Computed values

Within HSE06, tetragonal V5S4 in I4/m (remark: doubtful: it includes the strain energy of another functional's geometry) is found to have an energy of formation of -1.07 eV/atom. orthorhombic CuSbSe in Pnma was studied in PBEsol, where its energy of formation equals -0.08 eV/atom. Within SOGGA, orthorhombic Sr2Ni3RuGe4 in C222 is found to have an energy of formation of -0.54 eV/atom. Within r2SCAN, monoclinic Rb2WF4Cl2 in C2/m is found to have an energy of formation of -2.39 eV/atom. Within SevenNet-0 (machine-learned potential), tetragonal RhPt3Zn4 in P4/mmm is found to have an energy of formation of -0.53 eV/atom. cubic TaOsSb in F-43m was studied in r2SCAN+SOC (remark: doubtful: it includes the strain energy of another functional's geometry), where its energy of formation equals -0.34 eV/atom. orthorhombic Sc4P2SbAsO16 in Immm was studied in HSE06, where its energy of formation equals -2.46 eV/atom. cubic PtAg3 in Pm-3m was studied in PET-MAD-S 1.6 (machine-learned potential), where its energy of formation equals -0.02 eV/atom. rhombohedral ScPdCuNi3 in R3m was studied in HSE06 (remark: doubtful: it includes the strain energy of another functional's geometry), where its energy of formation equals -0.34 eV/atom. triclinic Rb8SiGeO8 in P1 was studied in MS2 (remark: doubtful: it includes the strain energy of another functional's geometry), where its energy of formation equals -1.78 eV/atom. Within SevenNet-l3i5 (machine-learned potential), tetragonal Cs2TeI4 in I4/mmm is found to have an energy of formation of -1.06 eV/atom. Within HSE06, tetragonal FeCoZn in I4mm (remark: doubtful: it includes the strain energy of another functional's geometry) is found to have an energy of formation of -0.11 eV/atom. Within SevenNet-l3i5 (machine-learned potential), Ba2ZnSi2O7 in C2/c is found to have an energy of formation of -2.75 eV/atom. hexagonal Ba4GaGe7 in P-6m2 was studied in MACE-MPA-0 (machine-learned potential), where its energy of formation equals -0.50 eV/atom. orthorhombic Rh3In in Pmmn was studied in r2SCAN, where its energy of formation equals -0.18 eV/atom. orthorhombic TaNb3Pt12 in Fmm2 was studied in PBEsol, where its energy of formation equals -0.71 eV/atom. CdSe in P42/mnm was studied in HSE06, where its energy of formation equals -0.72 eV/atom. In the lab, CdSe (P63mc) shows a formation enthalpy of -144.8 kJ/mol, or -0.7504 eV/atom. Within HSE06, MgSc2Zn in P4mm (remark: doubtful: it includes the strain energy of another functional's geometry) is found to have an energy of formation of -0.14 eV/atom. Within PBEsol, orthorhombic Ca3Hf2TiIr3Ga3 in Imm2 is found to have an energy of formation of -0.45 eV/atom. Within LDA, orthorhombic Rh3Ni5 in Cmmm (remark: doubtful: it includes the strain energy of another functional's geometry) is found to have an energy of formation of 0.06 eV/atom. Within HSE06, trigonal Mg2HgZnS4 in P3m1 is found to have an energy of formation of -1.08 eV/atom. PtF4 in I41md was studied in rSCAN (remark: doubtful: it includes the strain energy of another functional's geometry), where its energy of formation equals -1.45 eV/atom. Experimentally, PtF4 (Fdd2) has a formation enthalpy of -681.2 kJ/mol (at 298 K, by solution calorimetry). Within LDA, Ca2Zn3Al in P63/mmc (remark: doubtful: it includes the strain energy of another functional's geometry) is found to have an energy of formation of -0.31 eV/atom. tetragonal ScMnFeB2 in I-4m2 was studied in HSE06 (remark: doubtful: it includes the strain energy of another functional's geometry), where its energy of formation equals -0.19 eV/atom.